EAM (force field) run on WTaAl10 (space group P312) (remark: without LO-TO splitting) finished: top optical phonon = 285 cm⁻¹
SevenNet-0 (machine-learned potential) run on monoclinic EuZnAlP2 (space group P2_1/m) (remark: without LO-TO splitting) finished: top optical phonon = 318 cm⁻¹
MACE-MPA-0+D3(BJ) (machine-learned potential) run on cubic LAO, biaxially strained by +2.25% in the (001) plane (remark: without LO-TO splitting) finished: top optical phonon = 698 cm⁻¹
DFT (PBEsol) run on rock-salt PbTe (space group Fm-3m) (remark: without LO-TO splitting) finished: top optical phonon = 43 cm⁻¹ [experimental value: highest zone-centre phonon = 31.7 cm⁻¹ (a transverse optical mode, at 300 K)]
MACE-MPA-0 (machine-learned potential) run on tetragonal Mn2GaAlPb2 (space group P4mm) (remark: without LO-TO splitting) finished: top optical phonon = 240 cm⁻¹
PET-MAD-S 1.6+D3(BJ) (machine-learned potential) run on tetragonal In2PAs (space group P-4m2) (remark: without LO-TO splitting) finished: top optical phonon = 299 cm⁻¹
MACE-MPA-0 (machine-learned potential) run on hcp Mg (space group P63/mmc) (remark: without LO-TO splitting) finished: top optical phonon = 222 cm⁻¹ [experimental value: highest zone-centre phonon = 7.23 THz (hcp, 290 K, Γ3+ mode, from force-constant fit to measured phonon data)]
r2SCAN meta-GGA run on trigonal GaAlN2 (space group P3m1) (remark: without LO-TO splitting) finished: top optical phonon = 720 cm⁻¹